Calculated properties

[DFT-r2SCAN] Hf-Ag-Zn compound HfAgZn14 (Amm2): ε″ (interband, 0.5 eV) = 121, ε″ (interband, 0.75 eV) = 93, ε″ (interband, 1 eV) = 68, ε″ (interband, 1.25 eV) = 54, ε″ (interband, 1.5 eV) = 46, ε″ (interband, 2 eV) = 33
[DFT-HSE06] sodium cerium nitride (NaCe2N3) (Immm): calculated VBM–CBM gap = 2.21 eV
[r2SCAN shifted to the HSE06 gap with spin–orbit coupling] BiAlTeO6 (P312): E_onset (direct absorption, α = 1/μm) = 3.39 eV, calculated absorption edge offset above Eg = 0.12 eV, E_onset (direct absorption, α = 10/μm) = 3.95 eV, 589 nm absorption coefficient due to k-conserving transitions = 0.00 per μm, ideal solar cell efficiency for a 0.5 μm thick absorber with direct absorption only = 1.7 %
[DFT-r2SCAN] Tl2OsCl2F4 (C2/m): magnitude of the Os spin magnetic moment with spin-orbit coupling = 0.91 μB
[r2SCAN with spin–orbit coupling] Fe-Co compound FeCo (Fd-3m): orbital moment per Fe atom (M ∥ a) = 0.043 μB, orbital moment per Co atom (M ∥ a) = 0.075 μB
[DFT-HSE06] rubidium lead neptunium selenide (Rb3Pb2NpSe6) (C2/m): calculated VBM–CBM gap = 0.00 eV
[DFT-r2SCAN] Ca-Ir-Pd-Sn compound Ca2IrPd3Sn4 (P-4m2): calculated Eg (with SOC) = 0.00 eV
[DFT-r2SCAN] LiVO2(IO3)2 (P21/c): hole mass along the b-axis = 5.3 mₑ, valence-band hole effective mass at an angle of 15° to a = 5.5 mₑ, effective mass of holes at 15° to the ab-plane normal = 13 mₑ
[r2SCAN+rVV10 shifted to the HSE06 gap] Cs3CeSb2Te6 (C2/m): refractive index in the long-wavelength limit = 2.83, ε_inf = 7.98, real part of the complex refractive index at 589 nm = 3.21, birefringence in the long-wavelength limit = 0.263, Δn at 589 nm = 0.440, E_onset (direct absorption, α = 1/μm) = 2.84 eV
[DFT-r2SCAN] Ca-In compound Ca8In (I4/mmm): plasma energy = 2.98 eV, root-mean-square Fermi velocity = 4.43 ×10⁵ m/s, ρλ = 26.7 ×10⁻¹⁶ Ω m², ωp,min = 2.89 eV, largest principal plasma frequency = 3.13 eV, product of bulk resistivity and mean free path (ρ0λ) along the optimal axis = 24.8 ×10⁻¹⁶ Ω m²
[DFT-r2SCAN] NbVMo4 (P4/mmm): mean atomic volume = 15.6 Å3/atom
[DFT-r2SCAN] titanium indium nitride (Ti3InN) (Cmcm): σ_abs/V for a small spherical nanoparticle in water at λ = 400–700 nm = 16 μm²/μm³, σ_abs/V for a small spherical nanoparticle in water at λ = 700–1350 nm = 5.0 μm²/μm³
[DFT-r2SCAN] Ca5AgGa2 (I4/mcm): average atomic basin volume of calcium from Bader analysis = 17.8 Å³, average atomic basin volume of silver from Bader analysis = 56.1 Å³, average atomic basin volume of gallium from Bader analysis = 45.0 Å³
[DFT-r2SCAN] Mg4Pt3 (R-3m): occupation n_5d per Pt atom = 9.5, occupied Pt 5d band center relative to the Fermi level = -3.14 eV
[DFT-r2SCAN] La-Ni-Bi compound La12Ni6Bi (Im-3): Bader partial charge averaged over La sites = 0.89 e, Bader partial charge averaged over Ni sites = -1.41 e, Bader partial charge averaged over Bi sites = -1.76 e
[r2SCAN+U] Pb2VO(PO4)2 (P21/c): Néel temperature = 2.2 K, magnetic transition temperature (MFA) = 5.1 K, asymptotic Curie temperature = 1.9 K, width of the magnon spectrum = 4.5 meV, maximum magnon velocity = 1.2 km s⁻¹ [lab value: Néel temperature = 3.5 K (by neutron diffraction, on a single crystal)]